First-principles data

MgGa5 (space group P-62m) / AM05 (remark: doubtful) / DOS near EF (about ±0.2 eV) 0.359 states/eV per atom
CsSrH2F (space group P4/mmm), +2% biaxial strain in the (001) plane / HSE06 hybrid DFT / calculated minimum direct band gap 3.823 eV
In4PAsN2 (space group P-42m) / DFT (PBEsol) / bulk modulus B0 87 GPa
Cu4TiTe4 (space group I-42m) / DFT-LDA (remark: doubtful) / directional harmonic mean hole mass ⟨1/mh*⟩⁻¹ 0.837 m_0
Mg3Sc2Rh (space group P4/mmm) / HSE06 hybrid DFT / bulk modulus B0 53 GPa
LaMg (space group Imma) / HSE06 hybrid DFT / DOS near EF (about ±0.2 eV) 0.682 states/eV per atom / average electron speed at the Fermi level 4.118 10⁵ m/s
RhCuTe4 (space group P2/m), +1.6% uniaxial strain along [100] / SevenNet-l3i5 (machine-learned potential) / lowest optical phonon frequency at Γ (imaginary shown as negative) 34.07 cm^-1
TiNb2Mn3 (space group P4/mmm), +0.5% uniaxial strain along [100] / r2SCAN meta-GGA (remark: without LO-TO splitting) / top zone-centre optical mode 308 cm^-1
RbLi2CuS2 (space group I4/mmm) / mBJ / average electron effective mass 0.71 m_0
Cd2InN (space group P63/mmc) / r2SCAN meta-GGA / volume per atom 19.1 Å3/atom
InSeS (space group P21/c) / revTPSS / calculated band gap 1.45 eV
SnZnSe2 (space group R3m) / DFT-LDA (remark: doubtful: the gap is so narrow that the bands may be inverted) / average electron effective mass 0.30 m_0
Sc3Ni2Zn (space group P4/mmm) / HSE06 hybrid DFT / calculated band gap 0.00 eV
fluorite-type AuIn2 / rev-vdW-DF2 / DOS near EF (about ±0.4 eV) 0.346 states/eV per atom
SrZnC2O6 (space group R-3) / r2SCAN meta-GGA / volume per atom 11.6 Å3/atom
WCuAl (space group Imma) / BEEF-vdW / E_f -0.07 eV atom⁻¹
BaAg2Te2 (space group P-3m1) / r2SCAN meta-GGA / volume per atom 31.5 Å3/atom
silicon(IV) oxide (space group P1) / DFT (PBEsol) (remark: without LO-TO splitting) / top zone-centre optical mode 1181 cm^-1 [measured: SiO2 (rutile (stishovite), P42/mnm): highest zone-centre phonon = 967 cm⁻¹ (Raman scattering)]
Cu2Co2PtNi (space group P4/mmm), -0.5% biaxial strain in the (001) plane / r2SCAN meta-GGA / volume per atom 11.9 Å3/atom
BaSrCa2Bi2O (space group I4mm) / HSE06 hybrid DFT / E_f -1.67 eV atom⁻¹
In2Al3P5 (space group I-4m2) / DFT (PBEsol) / bulk modulus B0 79 GPa
Al4P3Sb (space group P3m1) / PBE0-1/3 / calculated minimum direct band gap 2.257 eV
Ga2AlBP4 (space group P3m1), -1.5% biaxial strain in the (10-10) plane / DSH / calculated minimum direct band gap 1.341 eV
β-Ti3Au (space group Pm-3n) / DFT (PBEsol) / volumetric mass density 8.825 g cm⁻³ / average nearest-neighbor distance 2.595 angstrom / lattice parameter a 5.042 angstrom / average distance from the Au site to its 12 nearest neighbors 2.818 angstrom [measured: a = 5.097 Å (A15)]